Within DFT-r2SCAN, hexagonal close-packed tin is found to have a V/N of 27.0 Å³/atom. In the lab, Sn (I41/amd) shows a volume of 27.06 Å³/atom (298 K, diffraction).